monoclinic Ba$_2$Pd$_2$Si$_3$Ge$_3$ (C2) / vdW-DF2 / density of electronic states g(E) within roughly 0.4 eV on either side of the Fermi level 0.420 states/eV per atom / mixing energy relative to BaPdSi$_3$ and BaPdGe$_3$ in the I4mm structure 8.914 meV/atom
Ta2NbMoS8 (Pmm2) / TM / density of electronic states g(E) within roughly 0.4 eV on either side of the Fermi level 0.543 states/eV per atom
Sn2SiC (Cm) / DFT (r2SCAN) / density of electronic states g(E) within roughly 0.4 eV on either side of the Fermi level 0.124 states/eV per atom / highest Γ-point phonon frequency of the simulation cell 544.5 cm^-1
orthorhombic Fe$_6$Al$_3$VSi$_2$ (Cmmm), +0.8% [001] uniaxial strain / AM05 / density of electronic states g(E) within roughly 0.4 eV on either side of the Fermi level 0.764 states/eV per atom
Ti4CoNi7 (P2/m) / TM / density of electronic states g(E) within roughly 0.4 eV on either side of the Fermi level 1.271 states/eV per atom
monoclinic CaLaPd$_2$As$_2$ (C2/m) / DFT (r2SCAN) / density of electronic states g(E) within roughly 0.4 eV on either side of the Fermi level 0.320 states/eV per atom / highest Γ-point phonon frequency of the simulation cell 229.8 cm^-1
trigonal Zr$_3$Ru$_2$NbN$_6$ (P3m1) / hybrid DFT (HSE06) / density of electronic states g(E) within roughly 0.4 eV on either side of the Fermi level 0.172 states/eV per atom
ZrMo5C6 (P4/mmm) / DFT (LDA) / density of electronic states g(E) within roughly 0.4 eV on either side of the Fermi level 0.571 states/eV per atom
Zr3ZnIn2 (P4/mmm) / BEEF-vdW / density of electronic states g(E) within roughly 0.4 eV on either side of the Fermi level 0.779 states/eV per atom
PrCu2B2 (Fmmm) / PBEsol+U / density of electronic states g(E) within roughly 0.4 eV on either side of the Fermi level 0.323 states/eV per atom / spin polarization near the Fermi level -2.89 % / largest local spin magnetic moment μ$_{spin}$ 1.930 μ_B
Y3LuZn2In2 (P-4m2) / DFT (PBEsol) / density of electronic states g(E) within roughly 0.4 eV on either side of the Fermi level 0.674 states/eV per atom / Voigt–Reuss–Hill shear modulus 35.33 GPa / modulus of elasticity (Hill average) 90.42 GPa / highest Γ-point phonon frequency of the simulation cell 191.1 cm^-1 / mixing energy relative to Y$_2$ZnIn and Lu$_2$ZnIn in the Fm-3m structure 1.454 meV/atom / ν$_H$ 0.280
BaCaCu4Si4N2 (Cmmm) / hybrid DFT (HSE06) / density of electronic states g(E) within roughly 0.4 eV on either side of the Fermi level 0.244 states/eV per atom / highest Γ-point phonon frequency of the simulation cell 985.8 cm^-1
orthorhombic Mn$_2$ZnGaGe$_2$ (Cmcm) / DFT (r2SCAN) / density of electronic states g(E) within roughly 0.4 eV on either side of the Fermi level 0.466 states/eV per atom / spin polarization near the Fermi level -3.50 % / highest Γ-point phonon frequency of the simulation cell 282.6 cm^-1 / largest local spin magnetic moment μ$_{spin}$ 2.745 μ_B
Cd5Se4Te (I4/m) / DFT (r2SCAN) / density of electronic states g(E) within roughly 0.4 eV on either side of the Fermi level 0.294 states/eV per atom / highest Γ-point phonon frequency of the simulation cell 160.3 cm^-1
trigonal W$_2$V$_4$C$_5$Si (P3m1) / optB88-vdW / density of electronic states g(E) within roughly 0.4 eV on either side of the Fermi level 0.649 states/eV per atom
rhombohedral Ni$_2$PtSe$_6$ (R-3) / rVV10 / density of electronic states g(E) within roughly 0.4 eV on either side of the Fermi level 0.462 states/eV per atom / Voigt–Reuss–Hill shear modulus 27.41 GPa / modulus of elasticity (Hill average) 71.34 GPa / highest Γ-point phonon frequency of the simulation cell 242.7 cm^-1 / mixing energy relative to NiSe$_2$ and PtSe$_2$ in the P-3m1 structure 8.051 meV/atom / ν$_H$ 0.301
tetragonal NbNiRhAl$_3$ (I4/mmm) / r2SCAN+rVV10 / density of electronic states g(E) within roughly 0.4 eV on either side of the Fermi level 0.493 states/eV per atom / mixing energy relative to NbNi$_2$Al$_3$ and NbRh$_2$Al$_3$ in the P4/mmm structure 33.83 meV/atom
HfTi3S3Se5 (P3m1) / r2SCAN+D3(BJ) / density of electronic states g(E) within roughly 0.4 eV on either side of the Fermi level 0.238 states/eV per atom / Voigt–Reuss–Hill shear modulus 26.78 GPa / modulus of elasticity (Hill average) 65.14 GPa / second-order elastic constant C$_{11}$ 132.1 GPa / second-order elastic constant C$_{12}$ 27.94 GPa / second-order elastic constant C$_{13}$ 10.06 GPa
In5GaAs2Bi4 (C2) / GAM / density of electronic states g(E) within roughly 0.4 eV on either side of the Fermi level 0.170 states/eV per atom
tetragonal CrNi$_2$Pd (P4/mmm) / DFT (LDA) / density of electronic states g(E) within roughly 0.4 eV on either side of the Fermi level 1.249 states/eV per atom / spin polarization near the Fermi level 65.00 % / largest local spin magnetic moment μ$_{spin}$ 2.343 μ_B
orthorhombic WIn$_2$SbO$_8$ (Cmmm) / DFT (LDA) / density of electronic states g(E) within roughly 0.4 eV on either side of the Fermi level 0.117 states/eV per atom
monoclinic BaSr$_3$Hg$_4$In$_4$ (Pm), in the BaSr$_3$Zn$_4$In$_4$ lattice / DFT (r2SCAN) / density of electronic states g(E) within roughly 0.4 eV on either side of the Fermi level 0.442 states/eV per atom
hexagonal close-packed titanium / DFT (PBEsol) / density of electronic states g(E) within roughly 0.4 eV on either side of the Fermi level 1.299 states/eV per atom / unscreened plasma energy averaged over polarisation directions 3.947 eV / free-carrier plasma energy in the ab plane 3.917 eV / Drude ħω_p (c-axis component) 4.006 eV / bulk resistivity × MFP, directional mean 11.35 10⁻¹⁶ Ω m² / basal-plane ρλ 12.31 10⁻¹⁶ Ω m² [measured: plasma energy 2.52 eV (Drude fit by eye to infrared optical constants)]
trigonal Sn$_4$Ge$_7$Si (P3m1), -3% (0001) biaxial strain / MS2 / density of electronic states g(E) within roughly 0.4 eV on either side of the Fermi level 0.184 states/eV per atom